Simulation summary

GW (G0W0 from PBE) predicts that HfZr3O8 (P1) (+3% uniaxial strain along [001]) has a computed lowest direct bandgap of 5.342 eV.

PBEsol gives dititanium carbide (Ti2C) (Fd-3m) (+1% biaxial strain in the (001) plane, other dimensions held) a mean nearest-neighbour distance of 2.093 angstrom, a d_min(Ti–first shell) of 2.093 angstrom and a longest Ti bond length in the first coordination shell of 2.100 angstrom.

MACE-MPA-0 (machine-learned potential) predicts that ordered In0.5Al0.5Sb (Cm) has an enthalpy of formation of 0.0 eV/atom.

optB88-vdW gives RbLaF4 (R-3m) (+0.8% biaxial strain in the (0001) plane) a strain energy of 0.828 meV atom⁻¹ and a half-trace of the in-plane stress tensor (compression negative) of 0.861 GPa.

PBEsol predicts that LiNbSO (Pmm2) (-2.4% uniaxial strain along [100], other dimensions held) has a computed band gap of 0.0 eV.

PBE+D3(BJ) gives titanium(IV) chloride (TiCl4) (P2/c) a volume of 25 A^3/atom. In experiments on TiCl4 (P21/c), the volume is 29.62 Å³/atom (150 K, diffraction).

PBEsol predicts that BaNCSCl (P21/m) (+3% uniaxial strain along [010], other dimensions held) has a strain energy of 3.232 meV atom⁻¹ and a uniaxial stress σ (positive in tension) of 1.520 GPa.

PBE+rVV10L predicts that full-Heusler Co2FeAl (+1.5% uniaxial strain along [001]) has a Fermi velocity averaged over the Fermi surface of 6.371 10⁵ m/s and a maximum spin magnetic moment on a single atom of 2.752 Bohr magnetons. Experiment gives CoFe0.5Al0.5 (Pm-3m) an ordered moment of 2.68 μB (film, 10 nm, for Fe, 300 K, XMCD sum rules).

PBEsol predicts that NbMoPt2 (Pmm2) has a computed band gap of 0.0 eV.

vdW-DF-cx gives Sc4InGaN6 (Cm) (remark: doubtful) a directionally averaged hole effective mass (harmonic mean) of 0.662 m0.

rSCAN gives bromellite (beryllium oxide) a computed lowest direct bandgap of 8.477 eV. In experiments on it, the band gap is 10.6 eV.

PBE predicts that CoCu (P-6m2) has a Drude ħω_p (ab-plane component) of 6.748 eV, a Drude plasma energy ħω_p along the c axis of 5.568 eV, a direction-averaged ρλ of 6.627 10⁻¹⁶ Ω m², a ρλ figure of merit for basal-plane transport of 5.747 10⁻¹⁶ Ω m², a (ρλ)_c of 9.551 10⁻¹⁶ Ω m² and a polycrystalline Poisson's ratio ν (Hill average) of 0.329.

LDA predicts that Mn3SSe2 (C2/m) (remark: doubtful: it includes the strain energy of another functional's geometry) has an enthalpy of formation of -0.1 eV/atom.

PW91 predicts that B1 indium nitride has a computed band gap of 0.0 eV. In experiments on InN (phase not stated), the band gap is 0.7 eV (298 K, low doping, approximate).

rev-vdW-DF2 gives TaSi5C6 (P3m1) (remark: doubtful: it includes the strain energy of another functional's geometry) an enthalpy of formation of -0.2 eV/atom.

PBE+D3(BJ) gives InGaSeTe (R3m) (+1.2% biaxial strain in the (0001) plane) a softest optical mode frequency at q = 0 (negative if unstable) of 40.52 cm⁻¹.